Calculated properties

formula; space group; theory; result; observed
intermetallic LaYBi; P4/nmm, #129; r²SCAN+rVV10; "shear modulus 28.5 GPa; Young's modulus 73.0 GPa; Poisson ratio 0.28; density 7.47 g/cm³; hydrostatic bulk modulus 55.9 GPa; universal anisotropy index 0.38"; -
NaHoP2O7; P2_1/c, #14; r²SCAN shifted to the HSE06 gap; "refractive index at long wavelengths 1.57; electronic permittivity 2.48; refractive index at 589 nm 1.59; birefringence at long wavelengths 0.007; birefringence at 589 nm 0.008; Abbe number 75"; -
Rb2Hg2PdBr4Cl4; C2/m; r²SCAN+rVV10; "mean Bader basin volume (Rb) 27.0 Å³; mean Bader basin volume (Hg) 23.2 Å³; mean Bader basin volume (Pd) 18.5 Å³; mean Bader basin volume (Br) 35.0 Å³; mean Bader basin volume (Cl) 28.5 Å³"; -
intermetallic La4RuPt; C2/c, #15; r²SCAN; "interband ε2 (0.5 eV) 73; interband ε2 (0.75 eV) 36; interband ε2 (1 eV) 29; interband ε2 (1.25 eV) 19; interband ε2 (1.5 eV) 16; interband ε2 (2 eV) 15"; -
La5MgRe3O16; P-1; HSE; calculated least direct gap 1.54 eV; -
Y2Fe2CP2; C2/m; r²SCAN; energy of formation -0.9 eV/atom; -
AgPdGaF6; P42nm; r²SCAN; "electron density of states mass 24 m_e; effective density of conduction states at 300 K 2.9e+21 per cm³; distance to the next conduction band of its spin 0.00 eV; hole mass 6.6 m_e; hole density of states mass 20 m_e; effective density of valence states at 300 K 2.2e+21 per cm³"; -
scandium magnesium iridium germanide (Sc3Mg3IrGe2); P-62m, #189; r²SCAN; "elastic constant (C11) 149 GPa; elastic constant (C12) 53.7 GPa; elastic constant (C13) 58.3 GPa; elastic constant (C33) 144 GPa; elastic constant (C44) 72.4 GPa"; -
Ti2VMo; F-43m; r²SCAN; "plasma frequency 5.77 eV; rms Fermi velocity 4.11 ×10⁵ m/s; resistivity times mean free path 6.62 ×10⁻¹⁶ Ω m²; spin polarisation of current 16 %"; -
barium neodymium cobalt oxide (BaNd2CoO5); Immm, #71; r²SCAN+U; volume 15 Å³/atom; volume = 14.87 Å³/atom (diffraction)
Na2Pd(SeO4)2; P-1, #2; r²SCAN; "hole mass (at 14° from a) 6.8 m_e; hole mass (at 20° from the normal to the ac plane) 24 m_e"; -
C4H4ClNOS; P2_1/c, #14; r²SCAN+rVV10; volume 12 Å³/atom; volume = 12.77 Å³/atom (173 K, diffraction)
europium palladium germanide (EuPdGe3); I4mm, #107; r²SCAN; "elastic constant (C11) 119 GPa; elastic constant (C12) 67.9 GPa; elastic constant (C13) 68.2 GPa; elastic constant (C33) 126 GPa; elastic constant (C44) 36.3 GPa; elastic constant (C66) 33.8 GPa"; -
rubidium iridium oxide (Rb4IrO6); R-3c, #167; r²SCAN; calculated whole band gap of the insulating spin 0.73 eV; -
rubidium silver bismuth bromide (RbAg2BiBr6); R3, #146; r²SCAN+rVV10 shifted to the HSE06 gap; "refractive index at long wavelengths 2.08; electronic permittivity 4.33; refractive index at 589 nm 2.18; birefringence at long wavelengths 0.013; birefringence at 589 nm 0.019; Abbe number 15"; -
Sc2Zr2CBi2; I4/mmm, #139; r²SCAN; "mean Bader basin volume (Sc) 13.2 Å³; mean Bader basin volume (Zr) 15.9 Å³; mean Bader basin volume (C) 15.0 Å³; mean Bader basin volume (Bi) 41.1 Å³"; -
intermetallic Ni2Pd6Pt; C2/m, #12; HSE; calculated band gap 0.0 eV; -
sodium bismuth vanadium selenide (Na4Bi3VSe8); R-3m, #166; r²SCAN+rVV10; "mean Bader charge (Na) 0.85 e; mean Bader charge (Bi) 1.18 e; mean Bader charge (V) 1.41 e; mean Bader charge (Se) -1.05 e"; -
AgFe2I6Cl2; P-3; r²SCAN+U+rVV10; "electrons per atom (filled shells, Ag 4d) 9.8; band centre from the Fermi level (filled shells, Ag 4d) -3.60 eV; electrons per atom (filled shells, Fe 3d) 6.0; band centre from the Fermi level (filled shells, Fe 3d) -5.79 eV; electrons per atom (filled shells, I 5p) 5.3; band centre from the Fermi level (filled shells, I 5p) -1.83 eV"; -
intermetallic BaAg2In2; C2/c, #15; r²SCAN; "states at the Fermi level per eV per atom of its element (Ba 5d) 0.62; states at the Fermi level per eV per atom of its element (Ag 4d) 0.059; states at the Fermi level per eV per atom of its element (In 5s) 0.088; states at the Fermi level per eV per atom of its element (In 5p) 0.76"; -
Y3Co2Ga; P4/mmm; r²SCAN; energy of formation -0.3 eV/atom; -
intermetallic MgZr5Ru4; P4/mmm, #123; r²SCAN; "electrons per atom (filled shells, Zr 4d) 3.0; band centre from the Fermi level (filled shells, Zr 4d) -2.55 eV; electrons per atom (filled shells, Ru 4d) 7.4; band centre from the Fermi level (filled shells, Ru 4d) -2.75 eV"; -
CoPtAl2; P4/mmm; r²SCAN; "nearest neighbours (Co–Al) 2.49 Å; nearest neighbours (Pt–Al) 2.64 Å"; -
Rb2LiMnH6; P-3m1; r²SCAN; "energy above hull 0.0 meV/atom; cohesive energy 2.32 eV/atom; density 2.70 g/cm³"; -